Calculated properties

CaScLi2Ga2 (P-3m1)
functional: hybrid DFT (HSE06)
K0: 41 GPa

tetragonal tungsten(VI) oxide (#129)
functional: DFT-PBEsol
average volume per atom: 13.9 Å^3/atom
expt.: volume 13.83 Å³/atom (diffraction)

Ga2Al2BP5 (#160), (10-10) biaxial strain, ε = +1.5%
functional: DFT-PBEsol
ΔE vs. the undeformed cell: 5.034 meV/atom
mean in-plane stress (negative in compression): 2.853 GPa

BeHg3Se2Te2 (#25)
functional: HSE12s
calculated energy band gap: 0.33 eV